## Pb4SnSe3Te2 (space group #160)
MACE-MPA-0 (machine-learned potential) results
elastic constant C44: 31.16 GPa

## gallium mononitride (space group #166)
r2SCAN meta-GGA results
volume: 11.9 Å³ per atom
measured: GaN (P63mc): volume = 11.52 Å³/atom (diffraction)

## BiSbSeTe2 (space group #12), 2D slab, 1 layer
HSE06@PBE results
calculated smallest direct gap: 1.409 eV

## ε-cobalt monosilicide, (001) surface plane, 13.2 Å film
DFT (PBE) results
remark: doubtful: it includes the strain energy of another functional's geometry
surface energy: 1.90 J/m²

## MgZnO2 (space group P4/mmm), (110) surface, 8.5 Å film
DFT-LDA results
electron affinity: 3.58 eV

## Sc3In2N5 (space group #12), V(N)⁰ (next to 1 In and 5 Sc), 30-atom cell, from the pure elements
optB88-vdW results
remark: doubtful: it includes the strain energy of another functional's geometry
formation energy: 3.48 eV

## PtNiSi2 (space group #99)
PET-OMat-S (machine-learned potential) results
volume: 13.3 Å³ per atom

## anti-PbCl2-type dicesium selenide, V(Cs)⁰ (3-fold site), 24-atom cell
PBE+D3(BJ) results
remark: doubtful
net spin moment of the cell: 0.482 μB
largest spin moment on one atom: 0.027 μB